Within r²SCAN, LaPt (Cmcm) is found to have an E_f of -1.27 eV per atom. Experimentally, it has a formation enthalpy of -199 kJ/mol (298 K, high temperature calorimetry).

red lead (Pb3O4) was studied in HSE06, where its E_f equals -1.00 eV per atom. Experimentally, it has a formation enthalpy of -176 kcal/mol (298 K).

chalcopyrite cadmium silicon arsenide was studied in SCAN, where its E_f equals -0.17 eV per atom. In the lab, it shows a formation enthalpy of -74.5 kJ/mol.

Within revTPSS, ilmenite sodium bismuthate is found to have an E_f of -1.19 eV per atom.

Within r²SCAN, antimony telluroiodide (C2/m) is found to have an E_f of -0.27 eV per atom. Experimentally, it has a formation enthalpy of -55.9 kJ/mol (at 298 K, by electromotive force measurements).

Ge3Ta5 (I4/mcm) was studied in revTPSS, where its E_f equals -0.49 eV per atom.

Within HSE06, orthorhombic perovskite samarium orthoferrite is found to have an E_f of -2.73 eV per atom. Experiment gives SmFeO3 (Pnma) a formation enthalpy of -1355 kJ/mol (298.15 K, solid-state electrochemical cells and DSC).

C14 TiCr2 (P63/mmc) was studied in optB88-vdW, where its E_f equals -0.09 eV per atom.

Within PET-MAD (a learned potential that was trained on r2SCAN), at its own relaxed structure and not DFT's, rock-salt TaC (Fm-3m) is found to have an E_f of -0.68 eV per atom. Experimentally, it has a formation enthalpy of -34.2 kcal/mol (NaCl type, 298 K).

Within r2SCANh, perovskite rubidium manganese fluoride (Pm-3m) is found to have an E_f of -3.09 eV per atom.

Heusler MnRh2Sn (Fm-3m) was studied in PBE+D3, where its E_f equals -0.44 eV per atom.

Ga3Sc5 (P6_3/mcm) was studied in revPBE+D3, where its E_f equals -0.57 eV per atom. Experiment gives it a formation enthalpy of -475 kJ/mol (give or take 0.021, by high-temperature direct synthesis calorimetry).

gold(I) iodide (P4_2/ncm) was studied in BLYP (remark: it relaxed far from the starting structure), where its E_f equals -0.23 eV per atom. As measured, it has a formation enthalpy of 0 eV/atom (298 K).

Within r2SCAN+rVV10, corrected for spin-orbit coupling, m-gallium telluride is found to have an E_f of -0.41 eV per atom. In experiments on GaTe (C2/m), the formation enthalpy is -78 kJ/mol (298 K, calorimetry).

Within vdW-DF2, D024 HfPd3 (P63/mmc) is found to have an E_f of -0.79 eV per atom. Measurements on it find a formation enthalpy of -354 kJ/mol (powder, direct synthesis calorimetry).

Within BEEF-vdW, AlVTe2O8 (P21/c) is found to have an E_f of -1.83 eV per atom.

CsInTe2 (C2/c) was studied in r2SCAN+D4, where its E_f equals -0.92 eV per atom.

CeCoIn5 (P4/mmm) was studied in optB86b-vdW, where its E_f equals -0.27 eV per atom.

Within MACE-MPA-0 (a learned potential that was trained on PBE), at its own relaxed structure and not DFT's, cubic Laves phase Ir2Y is found to have an E_f of -0.80 eV per atom. In experiments on Ir2Y (Fd-3m), the formation enthalpy is -178 kJ/mol (give or take 0.029, by direct-synthesis calorimetry).

erbium aluminum garnet (Ia-3d) was studied in PBE+D3, where its E_f equals -3.35 eV per atom.

NbBr5 (P-1) was studied in vdW-DF-cx, where its E_f equals -0.86 eV per atom. Experiment gives NbBr5 (phase not stated) a formation enthalpy of -556.1 kJ/mol (298 K).

Within r²SCAN, titanium beryllide (I4/mmm) is found to have an E_f of -0.16 eV per atom.

DyNiSb (F-43m) was studied in PBE+D3, where its E_f equals -0.95 eV per atom.

K2O2 (Cmce) was studied in PBE+D3, where its E_f equals -1.16 eV per atom. Measurements on it find a formation enthalpy of -494.1 kJ/mol (298.15 K).

Within PBEsol, NaCl-type ytterbium monosulfide is found to have an E_f of -2.22 eV per atom. In the lab, it shows a formation enthalpy of -97.9 kcal/mol, or -2.12 eV/atom (298 K).

antifluorite lithium telluride (Fm-3m) was studied in PBEsol, where its E_f equals -1.03 eV per atom. In experiments on it, the formation enthalpy is -355.64 kJ/mol (298.15 K).

BaS2Sn (P2_1/c) was studied in r2SCAN+D4, where its E_f equals -1.52 eV per atom.

Within revPBE+D3, silver pyrovanadate (Pbca) is found to have an E_f of -1.15 eV per atom.

GeIn2Li2Se6 (Cc) was studied in rVV10, where its E_f equals -0.66 eV per atom.

Within BEEF-vdW, Bi4GeTe7 (P-3m1) is found to have an E_f of -0.21 eV per atom. Experimentally, it has a formation enthalpy of -191 kJ/mol, or -0.165 eV/atom (quantitative DTA).

Within OFR2, zinc blende copper(I) bromide is found to have an E_f of -0.25 eV per atom. Experiment gives it a formation enthalpy of -0.544 eV/atom (sphalerite, 298 K).

Within HSE06, BaIn2La2S7 (Pbam) is found to have an E_f of -1.74 eV per atom.